r2SCAN+rVV10 predicts that NiAl15Sb12As4 in R3m, #160 has a calculated VBM–CBM gap of 0.00 eV. r2SCAN gives Ca3Sn2O7 in Cmc21, #36 an electronic dielectric permittivity ε_el (r2SCAN meta-GGA) of 3.74. HSE06 predicts that BeGeN2 in Pna21, #33 has a calculated E_g (direct) of 5.06 eV and a calculated band gap in the presence of spin-orbit coupling of 5.06 eV. In experiments on BeGeN2 (Pmc21), the band gap is 4.9 eV (powder, diffuse reflectance). r2SCAN predicts that SrAl2SiO3N2 in P212121, #19 has a mean atomic volume of 12.6 Å³ per atom.